Calculated properties

Compound, Space group, experiment, Functional, Atomic volume [Å³/atom]
TlWAsO6, "Ima2, No. 46", -, r2SCAN, 13
Na4Zr5O12, "P-3m1, No. 164", -, r2SCAN, 14
Sr2Pt3CuSi4, P-4m2, -, r2SCAN, 18
KAgHfSe2S, "P21/m, No. 11", -, r²SCAN+rVV10, 24
Sr8As5I, "I-4, No. 82", -, r²SCAN+rVV10, 31
C8H20AlN3, "P-1, No. 2", -, r²SCAN+rVV10, 8
Hf2ZrFe4As4, Pm, -, r2SCAN, 17
Cr3PtN, "P-4m2, No. 115", -, r2SCAN, 12
Rh5Zn2SiB2, "P4/mbm, No. 127", -, r2SCAN, 12
La3Zn2In3, "Immm, No. 71", -, r2SCAN, 26
VNiGa, "P-62m, No. 189", -, r2SCAN, 13
YCoRu2C, "P4/mmm, No. 123", -, r2SCAN, 14
FeRh9Ir2, P4/mmm, -, r2SCAN, 14
Ba3Ag2Au, "Cmmm, No. 65", -, r2SCAN, 33
barite-type RaSO4, -, -, r2SCAN, 16
CsIrCl6, "R-3m, No. 166", -, r²SCAN+rVV10, 29
C6H11Cl13N2Zn6, C2, "volume = 17.30 Å³/atom (120 K, diffraction)", r²SCAN+rVV10, 17
C8H6N2O, "P21/c, No. 14", -, r²SCAN+rVV10, 10
Hf2GaGe, "P21/m, No. 11", -, r2SCAN, 18
Zr3NbSe8, "R-3m, No. 166", -, r²SCAN+rVV10, 25
Na2Mg2BiAs, "P4mm, No. 99", -, r²SCAN+rVV10, 26
Sb(N3)3, "P-1, No. 2", -, r²SCAN+rVV10, 14
Y5Si2Bi, "I4/mcm, No. 140", -, r2SCAN, 26
Sc3AsP2, "P-3m1, No. 164", -, r2SCAN, 19